First-principles data

RhCu$_2$Al$_3$ intermetallic (P4/mmm) was studied in r2SCAN meta-GGA, where its atomic volume equals 13.0 Å³ per atom. Within GGA-PBEsol, ordered MgS$_{0.4}$Se$_{0.6}$ (Imm2) is found to have an atomic volume of 24.7 Å³ per atom. Hf$_3$Au intermetallic (Pm$\bar{3}$n) was studied in PET-OMat-S (machine-learned potential), where its atomic volume equals 20.5 Å³ per atom. Ti$_2$Nb$_2$N$_3$ (titanium niobium nitride) (I4/mmm) was studied in r2SCAN+SOC, where its atomic volume equals 11.3 Å³ per atom. ordered Ba$_{0.75}$Ca$_{0.25}$Te (P4/mmm) was studied in GGA-PBEsol, where its atomic volume equals 39.5 Å³ per atom. Within rev-vdW-DF2, Pd2PtTe3Se3 (R3) is found to have an atomic volume of 23.1 Å³ per atom. AuGaTe2 (I-42d) (+3.6% uniaxial strain along [110]) was studied in MACE-MPA-0 (machine-learned potential), where its atomic volume equals 31.5 Å³ per atom. Li$_2$Ba$_2$ZrS$_5$ (lithium barium zirconium sulfide) (C2/m) (-0.5% (001) biaxial strain) was studied in WC, where its atomic volume equals 22.8 Å³ per atom. AlInGa2P3As (Cm) was studied in HSE06 hybrid DFT, where its atomic volume equals 22.2 Å³ per atom. Within DFT-LDA, Cu$_2$Ag intermetallic (Cmcm) is found to have an atomic volume of 12.7 Å³ per atom. Within HSE06 hybrid DFT, CuAlCl$_4$ (copper aluminum chloride) (I$\bar{4}$) is found to have an atomic volume of 27.9 Å³ per atom. In experiments on CuAlCl4 (Pna21), the volume is 25.06 Å³/atom (293 K, diffraction). ordered W$_{0.5}$Mo$_{1.5}$Nb (Amm2) was studied in GGA-PBEsol, where its atomic volume equals 16.0 Å³ per atom.